Simulation summary

Pb [Fm-3m]; DFT-PBEsol; volume: 30.3 A^3/atom [experiment: volume 30.32 Å³/atom (diffraction)]
TiPtSiGe [Pmc2₁]; DFT-PBE; DOS near E_F (about ±0.2 eV): 0.621 states/eV per atom